| crystal | space group | case | functional | remark | result | measured |
|---|---|---|---|---|---|---|
| S$_{2}$Sb$_{2}$Te | I4/mmm | 4 GPa | DFT (PBEsol) | doubtful | density of states within about 0.2 eV of the Fermi energy 0.120 states/eV per atom | - |
| RuCo | P3m1 | -2% biaxial strain in the (0001) plane | DFT (PBEsol) | - | density of states within about 0.2 eV of the Fermi energy 1.086 states/eV per atom; spin polarization P close to the Fermi level 1.57 %; largest on-site spin moment 1.407 μ_B; E(ε) − E(0) 19.10 meV atom⁻¹; average in-plane stress (tensile positive) -13.32 GPa | - |
| C15 Al$_{2}$Lu | - | +1.5% biaxial strain parallel to (001), zero out-of-plane strain | DFT (PBE) | - | density of states within about 0.2 eV of the Fermi energy 0.594 states/eV per atom; E(ε) − E(0) 5.649 meV atom⁻¹; average in-plane stress (tensile positive) 2.979 GPa | - |
| Ni$_{2}$O$_{5}$Sr$_{3}$ | Immm | (100) in-plane biaxial strain of +2.4% | PBE+U | - | density of states within about 0.2 eV of the Fermi energy 0.213 states/eV per atom; spin polarization P close to the Fermi level -25.96 %; largest on-site spin moment 0.882 μ_B | - |
| NiPdSi$_{2}$ | P2$_{1}$/m | with the lattice vectors of NiPdGe$_{2}$ | DFT (PBE) | - | density of states within about 0.2 eV of the Fermi energy 0.360 states/eV per atom | - |
| GaLi$_{2}$Pt | F$\bar{4}$3m | - | DFT (PBE) | - | density of states within about 0.2 eV of the Fermi energy 0.348 states/eV per atom; mean carrier speed at the Fermi energy 8.515 10⁵ m/s; direction-averaged Drude plasma frequency 7.200 eV; ⟨ρλ⟩ (orientational average) 8.864 10⁻¹⁶ Ω m² | - |
| NiSi$_{4}$Ti$_{3}$ | Pm | (001) in-plane biaxial strain of +2% | r2SCAN meta-GGA | - | density of states within about 0.2 eV of the Fermi energy 0.459 states/eV per atom; E(ε) − E(0) 3.493 meV atom⁻¹; average in-plane stress (tensile positive) 2.382 GPa | - |
| Cl$_{3}$Zr | P6$_{3}$/mcm | (11$\bar{2}$0) in-plane biaxial strain of +2% | PBE+D3(BJ) | doubtful | density of states within about 0.2 eV of the Fermi energy 0.408 states/eV per atom | - |
| ordered Hf$_{0.5}$Ti$_{0.5}$N | P4/mmm | - | DFT (PBE) | - | density of states within about 0.2 eV of the Fermi energy 0.427 states/eV per atom; mean carrier speed at the Fermi energy 7.103 10⁵ m/s | - |
| Ni3Pd3Sn2 | Pmm2 | - | DFT-LDA | - | density of states within about 0.2 eV of the Fermi energy 0.542 states/eV per atom | - |
| AlMoTaTi | F$\bar{4}$3m | - | DFT (PBEsol) | doubtful | density of states within about 0.2 eV of the Fermi energy 0.365 states/eV per atom; mean carrier speed at the Fermi energy 2.246 10⁵ m/s | - |
| breithauptite (NiSb) | - | - | DFT (PBE) | - | density of states within about 0.2 eV of the Fermi energy 0.539 states/eV per atom | - |
| AgAu$_{2}$Ga | P$\bar{6}$m2 | - | DFT (PBE) | - | density of states within about 0.2 eV of the Fermi energy 0.227 states/eV per atom; mean carrier speed at the Fermi energy 10.73 10⁵ m/s | - |
| IrO$_{4}$Sr$_{2}$ | I4/mmm | - | DFT (PBE) | - | density of states within about 0.2 eV of the Fermi energy 0.554 states/eV per atom | - |
| CoFe | R$\bar{3}$m | - | WC | - | density of states within about 0.2 eV of the Fermi energy 1.456 states/eV per atom; mean carrier speed at the Fermi energy 2.634 10⁵ m/s; spin polarization P close to the Fermi level -7.07 %; largest on-site spin moment 2.198 μ_B | Fe0.5Co0.5 (B2, Pm-3m): ordered moment = 3 μB (for Fe, ordered alloy, approximate value, polarised neutron diffraction) |
| ZrMoN2 | P4/mmm | - | r2SCAN meta-GGA | - | density of states within about 0.2 eV of the Fermi energy 0.628 states/eV per atom; mean carrier speed at the Fermi energy 4.877 10⁵ m/s | - |
| B1-MoN | Fm$\bar{3}$m | - | r2SCAN meta-GGA | - | density of states within about 0.2 eV of the Fermi energy 0.799 states/eV per atom; mean carrier speed at the Fermi energy 6.315 10⁵ m/s | - |
| WMoCuAl5 | P4/mmm | - | DFT (PBEsol) | doubtful | density of states within about 0.2 eV of the Fermi energy 0.130 states/eV per atom | - |
| L12 Pd$_{3}$Sc | Pm$\bar{3}$m | - | revPBE | - | density of states within about 0.2 eV of the Fermi energy 0.635 states/eV per atom; mean carrier speed at the Fermi energy 3.700 10⁵ m/s | - |
| HfTiNb2Si4 | Pm | - | DFT-LDA | - | density of states within about 0.2 eV of the Fermi energy 0.496 states/eV per atom | - |
| CHf$_{2}$N | R$\bar{3}$m | (0001) in-plane biaxial strain of +0.5% | DFT (PBEsol) | - | density of states within about 0.2 eV of the Fermi energy 0.230 states/eV per atom; E(ε) − E(0) 0.995 meV atom⁻¹; average in-plane stress (tensile positive) 2.772 GPa | - |
| CoNiSi$_{4}$ | P4/mmm | (001) in-plane biaxial strain of -3.6% | DFT (PBE) | - | density of states within about 0.2 eV of the Fermi energy 0.172 states/eV per atom; E(ε) − E(0) 23.86 meV atom⁻¹; average in-plane stress (tensile positive) -8.235 GPa | - |
| IrNa$_{4}$O$_{4}$ | I4/m | -3.6% strain along [110], no Poisson relaxation | DFT-LDA | - | density of states within about 0.2 eV of the Fermi energy 0.487 states/eV per atom; spin polarization P close to the Fermi level -6.49 %; largest on-site spin moment 1.231 μ_B; E(ε) − E(0) 7.242 meV atom⁻¹; uniaxial stress σ (positive in tension) -5.171 GPa | - |
| PrAlGe | I41md | - | r2SCAN meta-GGA | - | density of states within about 0.2 eV of the Fermi energy 0.914 states/eV per atom; spin polarization P close to the Fermi level 70.46 %; largest on-site spin moment 2.027 μ_B | ordered moment = 2.29 μB (for Pr, at 1.6 K, by neutron diffraction, on a powder) |